Simulation summary

Compound	Space group	Case	Functional	Volume per atom [Å^3/atom]	experiment
beta-TeO2	Pbca	-	HSE06+D3	15.0	volume 15.36 Å³/atom (diffraction)
Ca2C	P42/mnm	-	r²SCAN	23.9	-
HfCo2	P63/mmc	-	r²SCAN	13.6	HfCo2 (Fd-3m): volume 13.68 Å³/atom (diffraction)
Au1 B1 O2	P21/c	spin polarisation off	r2SCAN+rVV10	13.0	-
Ag1 Ba1 Mo1 P3	C2221	-	r²SCAN	24.4	-
As3 Ba1 La3 S1	Cmcm	-	r²SCAN	30.5	-
Al1 Ga1 Ni1 S4	Imma	-	r2SCAN+rVV10	17.4	-
Bi1 Ni1 O6 Y2	Fmmm	-	r2SCAN+U+rVV10	12.7	-
Fe1 La1 O5 Sn1	C2/m	-	r2SCAN+U+rVV10	13.1	-
Ga2 Mo4 O9	P-3c1	-	r2SCAN+U	11.2	-
C1 Ta1 Ti2	Cmmm	-	r²SCAN	14.4	-
Al1 In1 O5 Sn1	P-1	-	r2SCAN+rVV10	12.2	-